Calculated properties

Mg3VO4 [Pm-3m, No. 221] / r²SCAN+U / gap slope with pressure 33.5 meV/GPa / calculated gap slope with log volume -5.75 eV / calculated least direct gap slope with log volume -7.12 eV / log moment slope with log volume 0.16 / hydrostatic bulk modulus 172 GPa
Y2Pd3PtIn2 [P3m1] / DFT (r2SCAN) / states at the Fermi level per eV per atom of its element (Y 4d) 0.70 / states at the Fermi level per eV per atom of its element (Pd 4d) 0.18 / states at the Fermi level per eV per atom of its element (Pt 5d) 0.21 / states at the Fermi level per eV per atom of its element (In 5s) 0.049 / states at the Fermi level per eV per atom of its element (In 5p) 0.84
AgZn8Ga6 [R-3, No. 148] / DFT (r2SCAN) / states at the Fermi level 0.30 per eV per atom
Lu4Zr3O12 [P1] / DFT (r2SCAN) / bulk over shear modulus 2.28 / longitudinal sound speed 6.04 km/s / transverse sound speed 3.18 km/s / mean sound speed 3.56 km/s / Debye temperature 454 K / minimum lattice thermal conductivity 1.3 W/(m K)
MgAlF5 [Immm, No. 71] / DFT (r2SCAN) / mean electron effective mass 0.56 m_e
Sr2IrBiN [P4/mmm, No. 123] / r²SCAN+rVV10 / interband ε2 (0.5 eV) 23 / interband ε2 (0.75 eV) 26 / interband ε2 (1 eV) 12 / interband ε2 (1.25 eV) 7.5 / interband ε2 (1.5 eV) 6.4 / interband ε2 (2 eV) 5.6
K2ZrV2O8 [P-3, No. 147] / hybrid DFT (HSE06) / calculated least direct gap 5.13 eV / calculated band gap with spin-orbit coupling 5.02 eV
YTa2CrC4 [Cmcm, No. 63] / DFT (r2SCAN) / mean spins with what they induce (Cr) 0.76 μB
YMgSi2 [Pnma, No. 62] / DFT (r2SCAN) / nearest neighbours (Si–Si) 2.39 Å / nearest neighbours (Mg–Si) 2.59 Å / nearest neighbours (Y–Si) 3.00 Å
NH4FeCl4 [I41/a] / hybrid DFT (HSE06) / sizes of the largest moments within atomic spheres (Fe) 3.96 μB / sizes of the largest moments within atomic spheres (Cl) 0.14 μB
BaPdSeO6 [P312] / DFT (r2SCAN) / electron mass (in the ab plane) 1.5 m_e / electron mass (along c) 6.1 m_e
galena (lead sulfide) / r²SCAN+rVV10 / volume 26 Å³/atom; vs lab value: volume 25.86 Å³/atom (120 K, diffraction)